First-principles data

Formula	Symmetry	Case	experiment	Method	Cell volume per atom [Å^3/atom]
Rb2MnI5Br	I4mm	-	-	HSE06	40.6
barium metatantalate	P-31m	-	-	r²SCAN	15.7
AgAuSn	R-3m	-	-	r2SCAN-L	22.3
2H-zinc selenide	-	-4.5% biaxial strain in the (10-10) plane	unstrained ZnSe (P63mc): volume 22.39 Å³/atom (diffraction)	r2SCAN+D4	21.4
Pb2ZnSnTe4	R-3m	-	-	LDA	29.3
Zr4In2BO	P-3m1	-	-	r2SCAN+rVV10	18.5
beryllium sulfide	P-3m1	-1% biaxial strain in the (0001) plane	-	HSE06+D3	15.5
HfAuZn2	F-43m	-	-	HSE06	16.9
In4P3N	R3m	-	-	r²SCAN	23.1
Zr4Nb4Al3Ga	Amm2	-	-	HSE12+SOC	19.1
2H-tungsten diselenide	P63/mmc	+1.5% biaxial strain in the (0001) plane	unstrained WSe2 (P63/mmc): volume 20.26 Å³/atom (diffraction)	r2SCAN+rVV10	21.2
Mg2CdIr9	Imm2	-	-	HSE06	14.5
Ba2ZnSeO6	Fm-3m	-	-	B1WC	12.3
C40 VSi2	P6422	-	volume 12.82 Å³/atom (diffraction)	PET-OMat-S (machine-learned potential)	12.8
tantalum nitride	Cmcm	-	TaN (P6/mmm): volume 11.31 Å³/atom (diffraction)	r²SCAN	10.7
lithium oxide	Fm-3m	-3% biaxial strain in the (110) plane	unstrained Li2O (Fm-3m): volume 8.22 Å³/atom (diffraction)	LDA	7.2